Computed values

According to B3PW91, O8 W2 Zr1 [C2/c] has a median energy of the optical transitions of 9.040 eV.
At the LDA level, AsTe [Fm-3m] shows a density of states within about 0.4 eV of the Fermi level of 0.519 states/eV per atom.
At the MGGAC level, Mo7 Pt3 W2 [Pm] shows a density of states within about 0.4 eV of the Fermi level of 0.802 states/eV per atom.
According to PBEsol, the (110) surface of Sc3Ru2Pt [P4/mmm] (9.1 Å film) has a surface energy of 2.00 J/m2.
According to r²SCAN, Ag2 Ge1 Se3 Te1 Zn1 [Amm2] has a density of states within about 0.4 eV of the Fermi level of 0.240 states/eV per atom.
At the r²SCAN+D3(BJ)-ATM level, BaTiO3 [C2/m] shows a volume of 16.3 Å³/atom. When BaTiO3 (R3m) is measured, the volume is 12.84 Å³/atom (diffraction).
At the r²SCAN+rVV10 level, a 2D form of Mn1 S2 [R$\bar{3}$m] (1 monolayer) shows a net moment of 1.00 μB/atom.
At the PET-OMat-S (machine-learned potential) level, In-site Pb in B2 In1 O6 Sr1 [R$\bar{3}$] (sublattice concentration 1/4) shows a substitution energy of 0.65 eV.